Simulation summary

We ran DFT-r2SCAN on delta-Y₂S₃ and found that its cell volume per atom is 23.9 A^3/atom. Experiment gives Y2S3 (P21/m) a volume of 23.57 Å³/atom (293 K, diffraction).
We ran r2SCAN+rVV10 on Bi2 S3 (No. 166) and found that its cell volume per atom is 26.2 A^3/atom. In experiments on Bi2 S3 (Pnma), the volume is 25.35 Å³/atom (diffraction).